Task: estimate the DFT-HSE06 result for Ta2H (ditantalum hydride) in I41/amd.
Answer: theoretical band gap Eg 0.00 eV

Q: What does DFT-HSE06 give for TiCu3 in Fm-3m (on the lattice of VCu3) (remark: without LO-TO splitting)?
A: The ω_max(Γ) is 295 cm-1.

Q: What does DFT-PBEsol give for CsRbMg3SiAs4 in P2 (+3% shear strain between [010] and [100])?
A: The strain energy is 1.931 meV/atom and the tangential stress is 0.763 GPa.

Task: estimate the MACE-MPA-0 (machine-learned potential) result for VPt2 in Cmcm.
Answer: lowest zone-center optical phonon frequency (negative if imaginary) 72.34 cm-1

Task: estimate the DFT (LDA) result for ZrNi2P2 in I4/mmm (+1% biaxial strain in the (100) plane, other dimensions held).
Answer: density of states within about 0.2 eV of the Fermi energy 0.421 states/eV per atom

Task: estimate the r²SCAN+D3(BJ) result for Sb2Te2Se in P21/m.
Answer: theoretical band gap Eg 0.31 eV
In experiments on Sb2Te2Se (R-3m), the band gap is 0.34 eV (296 K, optical transmission).

Q: What does TASK give for Cu2MgSiSeSTe2 in Cm?
A: The electron effective mass is 0.29 mₑ.

Q: What does DFT-r2SCAN give for BaLaFeO4 in I4mm?
A: The a-axis lattice constant is 3.913 Å, the unit-cell parameter c is 13.49 Å, the ρ is 6.371 g/cm3 and the avg. NN distance rNN is 2.138 Å.

Task: estimate the HSE06+D3(BJ) result for ordered ZrS1.5Te0.5 in P3m1 (on the lattice of Pt2S3Te) (remark: doubtful: it relaxed to a cell whose proportions differ from the given one's by over 8%).
Answer: density of states within about 0.2 eV of the Fermi energy 0.169 states/eV per atom

Q: What does DFT (LDA) give for NaLiNb2S4 in P-3m1?
A: The C13 is 44.49 GPa, the C33 is 145.4 GPa, the C44 is 52.37 GPa, the νH is 0.228, the longitudinal sound speed in the polycrystalline material is 6.216 km/s and the polycrystalline transverse sound velocity is 3.690 km/s.

Task: estimate the PBEsol+SOC result for ScRu2Ga in Fm-3m.
Answer: density of states within about 0.2 eV of the Fermi energy 1.176 states/eV per atom and mean Fermi speed 3.260 10⁵ m/s

Task: estimate the rVV10 result for W2TiMoS8 in P3m1.
Answer: C44 10.83 GPa and νH 0.260

Q: What does DFT-HSE06 give for Sn3Ge3N8 in R-3m?
A: The theoretical Eg^dir is 2.197 eV.

Task: estimate the DFT-r2SCAN result for Mg3TlN in Pm-3m.
Answer: νH 0.242, longitudinal sound speed in the polycrystalline material 4.945 km/s, polycrystalline transverse sound velocity 2.887 km/s and elastic Debye temperature θD 374.5 K

Q: What does WC give for FeSi-type PtAl (-0.8% biaxial strain in the (111) plane)?
A: The density of states within about 0.2 eV of the Fermi energy is 0.206 states/eV per atom.

Q: What does HSEsol give for ordered Cd0.5Hg0.5Te in I-42d?
A: The theoretical Eg^dir is 0.574 eV.

Task: estimate the DFT (LDA) result for InBiCl6 in P312.
Answer: theoretical band gap Eg 3.18 eV

Task: estimate the r²SCAN0 result for Tl2SrPb2Se4 in C2/m (on the lattice of Cs2SrPb2Se4).
Answer: theoretical Eg^dir 2.827 eV

Q: What does vdW-DF-cx give for CuHf2Sb3 in P-4m2?
A: The lowest zone-center optical phonon frequency (negative if imaginary) is 62.37 cm-1.

Q: What does DFT-r2SCAN give for Li2RaSiS4 in I-42m?
A: The static εr is 8.6.

Task: estimate the DFT-PBEsol result for β-zirconium monosilicide (-1.2% uniaxial strain along [010]).
Answer: density of states within about 0.2 eV of the Fermi energy 0.277 states/eV per atom, strain energy 2.553 meV/atom and uniaxial stress (+ tensile, − compressive) -3.999 GPa

Task: estimate the vdW-DF3-opt1 result for LaRhTe in F-43m.
Answer: average volume per atom 25.1 Å³/atom

Q: What does DFT-r2SCAN give for ZnTl2SnAs4 in I-42m?
A: The ρ is 6.647 g/cm3, the avg. NN distance rNN is 2.557 Å, the a-axis lattice constant is 6.046 Å, the unit-cell parameter c is 12.20 Å and the mean distance d_avg of the 4 nearest atoms from the As site is 2.628 Å.

Task: estimate the BEEF-vdW result for FeCo2Al4 in I4/mmm.
Answer: formation energy -0.41 eV/atom